LaScPt2Ga2 (P-3m1)
functional: HSE06 hybrid DFT
computed band gap: 0.00 eV

zinc-blende HgSe, (110) in-plane biaxial strain of +1%
functional: SCAN
computed band gap: 0.00 eV
lab value: unstrained HgSe (F-43m): band gap 0.0 eV (zero-gap material)

Rb2MgSiSe4 (I-42m)
functional: HSE06 hybrid DFT
computed band gap: 3.75 eV

r-BN (R3m), (0001) in-plane biaxial strain of -1%
functional: GFN1-xTB (tight binding)
computed band gap: 4.10 eV
lab value: unstrained BN (3-layer polytype, R3m): optical gap 5.95 eV (8 K, micro-photoluminescence)

Hf2ZrGa3Al6 (Fmmm), (001) in-plane biaxial strain of +0.8%
functional: DFT (PBEsol)
computed band gap: 0.00 eV

InAl4P5 (R3m), at 1.5 GPa
functional: r2SCAN meta-GGA
computed band gap: 1.37 eV

ordered Sn0.5Si0.5O2 (I-4), at 2.5 GPa
functional: DSH
computed band gap: 7.47 eV

KTlSe2 (I4/mcm)
functional: r2SCAN meta-GGA
computed band gap: 1.37 eV

Cs2LiInCl6 (Fm-3m)
functional: optB88-vdW
computed band gap: 2.45 eV

CaLa2InN (P4/mmm)
functional: HISS
computed band gap: 0.00 eV

BaCaAs2 (P-6m2)
functional: HSE06 hybrid DFT
computed band gap: 0.54 eV

YNbO4 (C2/m)
functional: N12-SX
computed band gap: 5.14 eV
lab value: YNbO4 (C2/c): band gap 4.1 eV

Cu3Ge (P63/mmc)
functional: WC
computed band gap: 0.00 eV

YMo2B6 (P6/mmm), cell parameters taken from YNb2B6
functional: r²SCAN+rVV10
computed band gap: 0.00 eV

ilmenite NiTiO3 (R-3), -1.5% uniaxial strain along [0001], other dimensions held
functional: B3LYP
remark: not the ground state; doubtful: the step to a band edge, which was taken from another method's bands, may not hold here
computed band gap: 4.15 eV

ZnGaAsS (R3m), +1.5% biaxial strain in the (0001) plane
functional: HSE06 hybrid DFT
computed band gap: 1.89 eV